Volume, by material and method

RbCuO (I4/mmm): expt.: 22.04 Å³/atom (diffraction) | calculated: PBE+D3(BJ) 21.74 Å³/atom; PBE 22.84 Å³/atom; r2SCAN 21.79 Å³/atom; PBEsol 21.33 Å³/atom; r2SCAN+D3(BJ) 21.26 Å³/atom; SevenNet-l3i5 (machine-learned potential) 22.56 Å³/atom; HSE06 22.34 Å³/atom; rev-vdW-DF2 21.83 Å³/atom
Cs3Y(PO4)2 (P21): expt.: 18.98 Å³/atom (296 K, diffraction) | calculated: r2SCAN 19.18 Å³/atom
MoAl5 (P6322): expt.: 15.43 Å³/atom (diffraction) | calculated: MACE-MPA-0 (machine-learned potential) 15.17 Å³/atom; r2SCAN 15.13 Å³/atom; AM05 15.13 Å³/atom; PBE 15.47 Å³/atom; LDA 14.8 Å³/atom; PBEsol 15.17 Å³/atom; BLYP 16.04 Å³/atom; HSE06 15.15 Å³/atom
CsUO2(SeO3)Cl (P21/c): expt.: 21.40 Å³/atom (296 K, diffraction) | calculated: r2SCAN 22.05 Å³/atom
V5S4 (I4/m): expt.: 14.47 Å³/atom (diffraction) | calculated: PBE 14.15 Å³/atom; r2SCAN+rVV10 13.9 Å³/atom; HSE06 13.65 Å³/atom; PBEsol 13.58 Å³/atom; MACE-MPA-0 (machine-learned potential) 14.06 Å³/atom; LDA 13.24 Å³/atom; PET-OMAD-S (machine-learned potential) 13.59 Å³/atom; r2SCAN 14.05 Å³/atom
Ag2(NO3)I (P212121): expt.: 17.69 Å³/atom (diffraction) | calculated: r2SCAN 17.4 Å³/atom
Tl2Ge2Se5 (C2/c): expt.: 29.15 Å³/atom (diffraction) | calculated: r2SCAN+rVV10 28.87 Å³/atom; HSEsol 28.86 Å³/atom
Na2SO3 (P-3): expt.: 13.10 Å³/atom (diffraction) | calculated: PBE 13.81 Å³/atom; r2SCANh 12.88 Å³/atom; LDA 12.26 Å³/atom; r2SCAN 12.98 Å³/atom; LAK 12.71 Å³/atom; r2SCAN+D4 12.8 Å³/atom; PBEsol 13.17 Å³/atom; AM05 13.62 Å³/atom
Nd2Co7B3 (P6/mmm): expt.: 12.12 Å³/atom (diffraction) | calculated: r2SCAN 11.96 Å³/atom
HgC4N2H14Cl4 (P21/c): expt.: 10.93 Å³/atom (293 K, diffraction) | calculated: r2SCAN+rVV10 10.73 Å³/atom; r2SCAN+D4 10.88 Å³/atom
KP (P212121): expt.: 27.59 Å³/atom (diffraction) | calculated: r2SCAN 27.91 Å³/atom; HSE06 28.25 Å³/atom; PET-OMAD-S (machine-learned potential) 27.14 Å³/atom; PBEsol 27.28 Å³/atom; r2SCAN+rVV10 27.2 Å³/atom
Zn4(P2S6)3 (C2/m): expt.: 22.62 Å³/atom (diffraction) | calculated: r2SCAN+rVV10 22.37 Å³/atom; HSE06+D3 21.52 Å³/atom